| Formula | Symmetry | Case | Functional | Remark | Result | experiment |
|---|---|---|---|---|---|---|
| Co1 Ge2 Ni1 Si2 | R3m, #160 | 2/2 SL | MACE-MPA-0 (machine-learned potential) | - | θ$_{D}$ from elastic constants 389.7 K | - |
| As4 Co1 Cu1 | P$\bar{1}$, #2 | - | SCAN | doubtful: it includes the strain energy of another functional's geometry | formation energy -0.08 eV atom⁻¹ | - |
| Ge3 S1 Se2 Sn1 Te1 | Pm, #6 | 3/3 SL | rev-vdW-DF2 | - | density 5.420 g/cm^3; mean nearest-neighbour distance 2.602 Å; lattice parameter a 4.481 Å; b-axis lattice constant 3.993 Å; cell length c 33.61 Å; β (conventional cell) 90.36 ° | - |
| C1 Mo2 N1 Ti2 | Imm2, #44 | - | DFT (r2SCAN) | - | lattice parameter a 4.179 Å; b-axis lattice constant 4.272 Å; cell length c 8.501 Å; density 6.864 g/cm^3; mean nearest-neighbour distance 2.035 Å; mean nearest-neighbour (NN) distance of molybdenum for a coordination number of 3 2.091 Å | - |
| S1 Se1 Zr1 | P3m1, #156 | - | PBE+D3(BJ) | - | density 4.849 g/cm^3; mean nearest-neighbour distance 2.598 Å; lattice parameter a 3.686 Å; cell length c 5.885 Å; mean nearest-neighbour (NN) distance of zirconium for a coordination number of 6 2.622 Å | - |
| Al2 C1 N1 Ti4 | P$\bar{6}$m2, #187 | 2/2 SL | DFT-LDA | - | N(E) within ~0.4 eV of E$_{F}$ 0.417 states/eV per atom | - |
| Ba2 O6 Sn1 Ta1 | P4/mmm, #123 | 2/2 SL | DFT (PBEsol) | - | mean atomic volume 13.9 Å³/atom | - |
| wurtzite InSb | - | - | DFT (r2SCAN) | - | mean atomic volume 35.2 Å³/atom | InSb (F-43m): volume 34.12 Å³/atom (diffraction) |